{"formula": "AgZn2GaS4", "sg": "Ama2", "xc": "MACE-MPA-0 (machine-learned potential)", "transverse speed of sound in a polycrystal [km/s]": 2.233, "elastic Debye temperature [K]": 269.4}
{"formula": "ThSeF2", "sg": "Pmmn", "xc": "SevenNet-l3i5 (machine-learned potential)", "energy of formation [eV per atom]": -3.22}
{"formula": "HgGaTe2", "sg": "I4/mcm", "xc": "r²SCAN", "volume [Å³ per atom]": 29.3}
{"formula": "Fe2Mn", "sg": "C2/m", "case": "+3% uniaxial strain along [010]", "xc": "GGA-PBEsol", "net moment [μB per atom]": 0.00}
{"formula": "CH3N3O2S", "sg": "P-1", "xc": "PET-OMAD-S+D3(BJ) (machine-learned potential)", "volume [Å³ per atom]": 11.0, "measured": "volume 11.45 Å³/atom (120 K, diffraction)"}
{"formula": "sodium hexafluoroaluminate (Na3AlF6)", "sg": "I4/mmm", "case": "at 15 GPa", "xc": "LDA", "remark": "doubtful", "hole mass (harmonic mean over directions) [m_e]": 4.342}
{"formula": "Li2MnCl4", "sg": "I-42m", "case": "+2.4% biaxial strain in the (001) plane", "xc": "DD-r2SCANH", "largest spin moment on one atom [μB]": 4.576}
{"formula": "Cu3ZnAl2", "sg": "P4/mmm", "xc": "TM", "calculated band gap [eV]": 0.00}
{"formula": "Y2Mn3OsSi4", "sg": "P-4m2", "xc": "PET-OMat-S (machine-learned potential)", "elastic constant C44 [GPa]": 86.42, "Poisson's ratio (Hill average)": 0.266, "longitudinal speed of sound in a polycrystal [km/s]": 5.979, "transverse speed of sound in a polycrystal [km/s]": 3.377, "elastic Debye temperature [K]": 443.4}
{"formula": "SnAu2H8", "sg": "P-1", "xc": "PBEsol+D3(BJ)", "density of states within about 0.4 eV of the Fermi level [states/eV per atom]": 0.039}
{"formula": "ZrCo5Al2", "sg": "R-3m", "xc": "r²SCAN", "remark": "doubtful", "net moment [μB per atom]": 0.85}
{"formula": "scheelite-type barium tungstate", "case": "-2% isotropic strain within the (100) plane", "xc": "HSE", "lattice constant c [Å]": 12.46, "density [g/cm³]": 6.405, "mean distance to the nearest neighbour [Å]": 1.936, "shortest distance from O to its first shell of neighbours [Å]": 1.781, "longest distance from O to its first shell of neighbours [Å]": 1.784, "strain normal to the (100) plane [%]": 2.109, "measured": "unstrained BaWO4 (tetragonal, I41/a): a = 5.614, c = 12.715 Å, density 6.4 g/cm³"}
{"formula": "FeAg3F7", "sg": "Cmmm", "xc": "r²SCAN", "density of states within about 0.4 eV of the Fermi level [states/eV per atom]": 0.360, "spin polarisation near the Fermi level [%]": 55.40, "largest spin moment on one atom [μB]": 4.246}
{"formula": "GaAl5P6", "sg": "P31m", "case": "uniaxial strain ∥ [11-20]: +1%", "xc": "GW (G₀W₀@PBE)", "calculated smallest direct gap [eV]": 2.896}
{"formula": "Zr4Mo3", "sg": "I4/mmm", "xc": "r²SCAN", "density of states within about 0.2 eV of the Fermi level [states/eV per atom]": 1.303}
{"formula": "ZnInSiN3", "sg": "Cc", "case": "on the lattice of ZnInGeN3", "xc": "r²SCAN", "mean electron mass [electron masses]": 0.21}
{"formula": "BaP2O4H4", "sg": "Ccce", "case": "uniaxial strain ∥ [001]: -0.5%", "xc": "r2SCAN+D3(BJ)", "lattice constant a [Å]": 6.261, "lattice constant b [Å]": 14.92, "lattice constant c [Å]": 6.087, "density [g/cm³]": 3.123, "mean distance to the nearest neighbour [Å]": 1.566, "shortest distance from P to its first shell of neighbours [Å]": 1.403, "measured": "BaP2O4H4 (Ccce): a = 6.239, b = 15.584, c = 6.173 Å (296 K, diffraction, on the paper's own axes); unstrained BaP2O4H4 (phase not stated): density 2.9 g/cm³ (powder)"}
{"formula": "Fe3Ru4Si", "sg": "I4/mmm", "xc": "PBEsol+DMFT", "largest lasting moment of a d shell in the paramagnet [μB]": 2.497, "largest instantaneous moment of a d shell [μB]": 2.756}
{"formula": "C12H8O4S4", "sg": "C2221", "case": "-1.2% isotropic strain within the (001) plane", "xc": "HSE06+D3(BJ)", "calculated band gap [eV]": 2.45}
{"formula": "MgCd2ZnSe4", "sg": "P-42m", "xc": "GGA-PBEsol", "energy of formation [eV per atom]": -0.74}
{"formula": "Ti2Mo5", "sg": "C2/m", "xc": "GGA-PBEsol", "remark": "without LO-TO splitting", "top optical phonon [cm⁻¹]": 286}
{"formula": "Cu2RhAl3", "sg": "P4/mmm", "xc": "r²SCAN", "volume [Å³ per atom]": 13.0}
{"formula": "Ba2LaTaO6", "sg": "C2/m", "xc": "HSE", "calculated smallest direct gap [eV]": 5.180}
{"formula": "ordered Mg0.125Zn0.875Se", "sg": "I-42m", "xc": "HLE17", "calculated band gap [eV]": 2.41}